Calculated properties

Within PBEsol, rosiaite-type O6PbSb2 (under biaxial strain of +2.4% in the (10-10) plane) is found to have a calculated band gap of 2.01 eV. Experimentally, unstrained O6PbSb2 (P-31m) has a band gap of 3.54 eV (powder, UV-vis diffuse reflectance). Within PBEsol, EuIn2Si2 (P4mm) is found to have a maximum spin magnetic moment on a single atom of 6.564 μ_B. Within LDA, orthorhombic ordered Sn0.2Si0.8C (Imm2) is found to have a conduction-band effective mass of 0.30 m_0. Within PET-OMat-S (machine-learned potential), Sr2ZrHfO6 (I4/m) (-3% biaxial strain in the (110) plane) is found to have a total energy per atom referenced to zero strain of 30.18 meV/atom and a direction-averaged in-plane stress σip (positive for tension) of -12.05 GPa.